DFT results

TaNb (Pm-3m) by PBEsol → bulk elastic modulus 198 GPa
ordered Si₀.₅Ge₀.₅ (P6₃/mmc) by r2SCAN → bulk elastic modulus 81 GPa
MoRhCo₂ intermetallic (P3m1) by SevenNet-0 (machine-learned potential) → bulk elastic modulus 181 GPa
Mg₂GeSiO₆ (R3) by rigid-ion Morse (force field) → bulk elastic modulus 194 GPa
β-gallium(II) selenide (P6₃/mmc) by PBE+D3(BJ) → bulk elastic modulus 31 GPa; vs measured: GaSe (P-6m2): bulk modulus 28.6 GPa (the Reuss average, which is a lower bound, from measured elastic constants)
NbCo₂Ni intermetallic (P4/mmm) by PET-OMat-S (machine-learned potential) → bulk elastic modulus 178 GPa
B1 silicon carbide by PBE → bulk elastic modulus 245 GPa; vs measured: SiC (zinc blende (3C, beta), F-43m): bulk modulus 225 GPa (quoted earlier experiment)
Ag3Cu3Sn2 (Pmm2) by MACE-MPA-0 (machine-learned potential) → bulk elastic modulus 79 GPa
Be₅Pt intermetallic (F4̄3m) by PBEsol → bulk elastic modulus 174 GPa
Li₂HgSiTe₄ (I4̄2m) by r2SCAN → bulk elastic modulus 29 GPa
rock-salt indium(III) phosphide (Fm3̄m) by LDA → bulk elastic modulus 91 GPa; vs measured: bulk modulus 130 GPa (6-coordinate, high-pressure phase)
indium monosulfide (InS) (P6₃/mmc) by LDA → bulk elastic modulus 35 GPa
cesium lead trichloride (CsPbCl₃) (Pm3̄m), on the lattice of CsHgCl3 by PBE+D3 → bulk elastic modulus 53 GPa; vs measured: unstrained CsPbCl3 (cubic perovskite, Pm-3m): bulk modulus 20.5 GPa (single crystal, 323 K, adiabatic, Hill average from single-crystal elastic constants, ultrasonic pulse)
NaCaBO3 (C2/c) by SevenNet-l3i5+D3(BJ) (machine-learned potential) → bulk elastic modulus 68 GPa
GaBNP (P3m1) by MACE-MPA-0 (machine-learned potential) → bulk elastic modulus 104 GPa
Cd₆Se₃TeS₂ (P2) by PET-OMat-S (machine-learned potential) → bulk elastic modulus 48 GPa
PaN (P63/mmc) by MACE-MPA-0 (machine-learned potential) → bulk elastic modulus 186 GPa
bcc Fe (Im-3m) by r2SCAN → bulk elastic modulus 185 GPa; vs measured: bulk modulus 170 GPa (293 K)
Ti₃HfCN₃ (R3m) by PET-MAD-S 1.6 (machine-learned potential) → bulk elastic modulus 235 GPa
TaSi7C8 (R3m) by MACE-MPA-0 (machine-learned potential) → bulk elastic modulus 206 GPa
GdLaPt₄ intermetallic (F4̄3m) by PET-OMat-S (machine-learned potential) → bulk elastic modulus 145 GPa
Fe₂Co₃Ni₃ intermetallic (Pmmm) by MEAM (force field) → bulk elastic modulus 206 GPa
ordered Ge₀.₂Si₀.₈C (R3m) by PET-OMat-S (machine-learned potential) → bulk elastic modulus 199 GPa
niobium chromium nitride Nb₂CrN₃ (P6̄m2) by PET-OMat-S (machine-learned potential) → bulk elastic modulus 272 GPa
Ta3C2Si (P63/mmc) by PET-OMAD-S (machine-learned potential) → bulk elastic modulus 237 GPa
zinc metastannate (ZnSnO₃) (R32) by LDA → bulk elastic modulus 187 GPa
Ni3Si (Pm-3m), on the lattice of Ni3Ge by CHGNet 0.3.0 (machine-learned potential) → bulk elastic modulus 150 GPa
Ta2VMn (P2/m) by vdW-DF-cx → bulk elastic modulus 219 GPa
cadmium mercury telluride Cd₂HgTe₃ (I4̄m2) by PET-OMat-S+D3(BJ) (machine-learned potential) → bulk elastic modulus 38 GPa
Cd₃Mg₃SSe₅ (P3m1) by MACE-MPA-0+D3(BJ) (machine-learned potential) → bulk elastic modulus 47 GPa
ordered In₀.₇₅Ga₀.₂₅P (P4̄3m), on the lattice of In3GaAs4 by PBE → bulk elastic modulus 34 GPa
Al₃As₂Sb (I4̄m2) by LDA → bulk elastic modulus 67 GPa